{"compound": "Li2CoCl4", "space_group": "No. 65", "system": "under uniaxial strain of +0.5% in the [010] direction", "observed": "Li2CoCl4 (low temperature orthorhombic, Cmmm): a = 7.139, b = 10.19, c = 3.594 Å (3.5 K, neutron powder diffraction, on the paper's own axes)", "method": "GGA-PBEsol", "cell parameter a [Å]": 7.153, "unit-cell parameter b [Å]": 10.10, "c-axis lattice parameter [Å]": 3.561, "mass density [g/cc]": 2.771, "mean nearest-neighbor separation [Å]": 2.441, "shortest Co–neighbor distance in the first coordination shell [Å]": 2.406}
{"compound": "NdLa", "space_group": "No. 166", "system": "under biaxial strain of +0.75% in the (0001) plane", "method": "GGA-PBE", "cell parameter a [Å]": 3.709, "c-axis lattice parameter [Å]": 18.10, "mass density [g/cc]": 6.540, "mean nearest-neighbor separation [Å]": 3.699, "shortest La–neighbor distance in the first coordination shell [Å]": 3.699, "maximum first-shell bond length around lanthanum [Å]": 3.709}
{"compound": "InGaO3", "space_group": "No. 148", "method": "GGA-PBE", "cell parameter a [Å]": 5.298, "c-axis lattice parameter [Å]": 14.30, "mass density [g/cc]": 6.666, "mean nearest-neighbor separation [Å]": 2.010, "shortest Ga–neighbor distance in the first coordination shell [Å]": 1.980, "maximum first-shell bond length around gallium [Å]": 2.095}
{"compound": "GeSi2O6", "space_group": "No. 21", "system": "under biaxial strain of +1.6% in the (010) plane", "method": "GGA-PBEsol", "cell parameter a [Å]": 5.255, "unit-cell parameter b [Å]": 8.896, "c-axis lattice parameter [Å]": 5.786, "mass density [g/cc]": 2.760, "mean nearest-neighbor separation [Å]": 1.646, "shortest Si–neighbor distance in the first coordination shell [Å]": 1.632}
{"compound": "V4P2O", "space_group": "No. 187", "system": "under 10 GPa", "method": "GGA-PBEsol", "cell parameter a [Å]": 3.429, "c-axis lattice parameter [Å]": 8.296, "mass density [g/cc]": 5.539, "mean nearest-neighbor separation [Å]": 2.054, "shortest P–neighbor distance in the first coordination shell [Å]": 2.204, "maximum first-shell bond length around phosphorus [Å]": 2.842}
{"compound": "SiSn", "space_group": "Fmmm", "system": "-2.4% biaxial strain in the (010) plane", "method": "GGA-PBEsol", "cell parameter a [Å]": 4.032, "unit-cell parameter b [Å]": 10.17, "c-axis lattice parameter [Å]": 10.73, "mass density [g/cc]": 4.433, "mean nearest-neighbor separation [Å]": 2.488, "shortest Sn–neighbor distance in the first coordination shell [Å]": 2.599}
{"compound": "ReSeTe", "space_group": "No. 187", "method": "PBE+D3(BJ)", "cell parameter a [Å]": 3.390, "c-axis lattice parameter [Å]": 13.00, "mass density [g/cc]": 10.08, "mean nearest-neighbor separation [Å]": 2.613}
{"compound": "Ge7SeTe6", "space_group": "R3", "method": "r²SCAN", "cell parameter a [Å]": 10.97, "c-axis lattice parameter [Å]": 11.05, "mass density [g/cc]": 5.852, "mean nearest-neighbor separation [Å]": 2.742, "shortest Se–neighbor distance in the first coordination shell [Å]": 2.621, "maximum first-shell bond length around selenium [Å]": 2.621}